Computed values

Within DFT (r2SCAN), TmRe$_2$ (space group P6$_3$/mmc, No. 194) is found to have an imaginary dielectric function ε$_2$ (interband only) at 3 eV of 17 and an imaginary dielectric function ε$_2$ (interband only) at 5 eV of 10.
Within hybrid DFT (HSE06), Rb$_2$Np$_3$IrO$_{12}$ (space group R$\bar{3}$m, No. 166) is found to have a theoretical bandgap of 0.98 eV.
Fe$_2$RhCu (space group Cmmm, No. 65) was studied in DFT (r2SCAN), where its theoretical bandgap equals 0.00 eV.
InPO$_4$ (space group C222$_1$, No. 20) was studied in DFT (r2SCAN), where its atomic volume equals 13.4 Å³/atom. Experiment gives InPO4 (Cmcm) a volume of 11.75 Å³/atom (diffraction).
RbCa2Ta3O10 (space group P4/mmm) was studied in DFT (r2SCAN), where its shortest Ta–O distance equals 1.78 Å, its shortest Ca–O distance equals 2.50 Å and its shortest Rb–O distance equals 3.16 Å.
Within DFT (r2SCAN), Mn3Ni12In (space group P4/mmm) is found to have a ⟨q$_{Bader}$⟩(Mn) of 0.68 e, a ⟨q$_{Bader}$⟩(Ni) of -0.21 e and a ⟨q$_{Bader}$⟩(In) of 0.53 e.
Rb$_2$Cu$_2$ZrSe$_4$ (space group C2/m, No. 12) was studied in r2SCAN+rVV10, where its Cu quadrupolar coupling constant C$_Q$ (absolute value) equals 7.55 MHz, its highest pure quadrupole resonance frequency of copper equals 4.17 MHz, its V$_{zz}$ at the Zr nucleus equals -3.91 ×10²¹ V/m², its asymmetry parameter of the electric field gradient at Zr equals 0.32, its Zr quadrupolar coupling constant C$_Q$ (absolute value) equals 16.6 MHz and its highest pure quadrupole resonance frequency of zirconium equals 4.90 MHz.
Within GW (G₀W₀@r2SCAN), BaReH9 (space group P63/mmc) is found to have a theoretical lowest direct bandgap of 6.15 eV, a QP weight at the VBM of 0.80, a CBM quasiparticle weight Z of 0.82, a theoretical E$_g$^SOC of 5.89 eV and a theoretical smallest direct gap including spin–orbit coupling (SOC) of 5.89 eV.
BiGeF$_5$ (space group P1, No. 1) was studied in DFT (r2SCAN), where its K$_0$ equals 13 GPa.
MnAu$_7$ (space group I4/mmm, No. 139) was studied in DFT (r2SCAN), where its real part ε$_1$ of the complex permittivity for 633 nm light equals -11 and its imaginary part of the dielectric function at 633 nm equals 9.5.
Sr$_2$Ag$_7$Al$_3$ (space group P2/m, No. 10) was studied in DFT (r2SCAN), where its K$_0$ equals 71 GPa.
Within r2SCAN+U+rVV10, NiIrCl$_6$ (space group P$\bar{3}$1c, No. 163) is found to have a V$_{zz}$ at the Ni nucleus of 0.35 ×10²¹ V/m², an asymmetry parameter of the electric field gradient at Ni of 0.00, a Ni quadrupolar coupling constant C$_Q$ (absolute value) of 1.37 MHz, a highest pure quadrupole resonance frequency of nickel of 0.686 MHz, a V$_{zz}$ at the Cl nucleus of 17.3 ×10²¹ V/m² and an asymmetry parameter of the electric field gradient at Cl of 0.80.
C$_{11}$H$_{12}$N$_2$O$_9$ (space group P$\bar{1}$, No. 2) was studied in r2SCAN+rVV10, where its ⟨q$_{Bader}$⟩(C) equals 0.45 e, its ⟨q$_{Bader}$⟩(H) equals 0.18 e, its ⟨q$_{Bader}$⟩(O) equals -0.87 e and its ⟨q$_{Bader}$⟩(N) equals 0.36 e.
alpha-Ca(BH$_4$)$_2$ (space group Fddd, No. 70) was studied in r2SCAN with spin–orbit coupling, where its valence-band spin-splitting energy equals 0.00 meV, its valence-band linear Rashba/Dresselhaus spin-splitting coefficient equals 0.00 eV Å, its CB spin splitting equals 0.00 meV and its k-linear conduction-band spin-splitting coefficient equals 0.00 eV Å.
Fe2PdPt (space group Cmmm) was studied in DFT (r2SCAN), where its G equals 82.4 GPa, its Young's modulus equals 217 GPa, its ν equals 0.32, its mass density equals 12.4 g/cm^3, its inverse volume compressibility equals 199 GPa and its universal anisotropy equals 0.84.
Within r2SCAN+U, Rb$_2$NpI$_2$Cl$_4$ (space group I4/mmm, No. 139) is found to have an I quadrupolar coupling constant C$_Q$ (absolute value) of 205 MHz, a highest pure quadrupole resonance frequency of iodine of 61.4 MHz, a V$_{zz}$ at the Cl nucleus of 2.88 ×10²¹ V/m², an asymmetry parameter of the electric field gradient at Cl of 0.28, a Cl quadrupolar coupling constant C$_Q$ (absolute value) of 5.69 MHz and a highest pure quadrupole resonance frequency of chlorine of 2.88 MHz.
Within DFT (r2SCAN), Nb$_3$BP (space group Cmcm, No. 63) is found to have an imaginary dielectric function ε$_2$ (interband only) at 0.5 eV of 67, an imaginary dielectric function ε$_2$ (interband only) at 0.75 eV of 46, an imaginary dielectric function ε$_2$ (interband only) at 1 eV of 35, an imaginary dielectric function ε$_2$ (interband only) at 1.25 eV of 27, an imaginary dielectric function ε$_2$ (interband only) at 1.5 eV of 24 and an imaginary dielectric function ε$_2$ (interband only) at 2 eV of 22.
Ba$_2$GdAg$_5$Se$_6$ (space group C2/m, No. 12) was studied in hybrid DFT (HSE06), where its theoretical lowest direct bandgap equals 2.08 eV.
CuAgZn$_3$ (space group Pnma, No. 62) was studied in DFT (r2SCAN), where its PDOS(E$_F$) of copper 3d orbitals per eV per atom of Cu equals 0.056, its PDOS(E$_F$) of silver 4d orbitals per eV per atom of Ag equals 0.032 and its PDOS(E$_F$) of zinc 3d orbitals per eV per atom of Zn equals 0.005.
Within r2SCAN+rVV10 shifted to the HSE06 gap, KAcS$_2$ (space group R$\bar{3}$m, No. 166) is found to have a direct absorption onset at α = 1 μm⁻¹ of 3.92 eV, a theoretical absorption threshold measured from the band-gap energy of 0.15 eV, a direct absorption onset at α = 10 μm⁻¹ of 4.05 eV, an α$_{dir}$(589 nm) of 0.00 per μm and a maximum theoretical PV efficiency for a 0.5-micrometer-thick absorber (direct absorption only) of 0.1 %.
CaLaGa (space group Cmcm, No. 63) was studied in DFT (r2SCAN), where its unscreened Drude plasma energy equals 1.97 eV, its minimum principal-axis bare plasma energy ħω_p,min equals 1.40 eV, its ħω of the lowest plasmon equals 11.08 eV, its plasmonic quality factor −ε$_1$/ε$_2$ at 633 nm equals 0.11, its solar absorptance of an opaque sample equals 47 % and its light transmittance τ$_v$ of a 10 nm layer equals 32 %.
Within r2SCAN+U, Rb$_2$MoCl$_2$F$_4$ (space group C2/m, No. 12) is found to have a hole mass along the b-axis of 7.3 m0 and an effective mass of holes in the c direction of 35 m0.
Y$_4$Cu$_2$Ga$_5$ (space group P2/m, No. 10) was studied in DFT (r2SCAN), where its width of the hyperbolic region equals 0.00 eV and its interband ε$_2$ averaged over 800–2500 nm equals 36.
La3CuAu (space group Cmcm) was studied in DFT (r2SCAN), where its number of 5d electrons per lanthanum atom in filled states equals 2.3, its normalized first moment of the occupied La 5d projected density of states about E$_F$ equals -1.60 eV, its number of 4f electrons per lanthanum atom in filled states equals 0.2, its normalized first moment of the occupied La 4f projected density of states about E$_F$ equals -1.36 eV, its number of 3d electrons per copper atom in filled states equals 9.7 and its normalized first moment of the occupied Cu 3d projected density of states about E$_F$ equals -2.89 eV.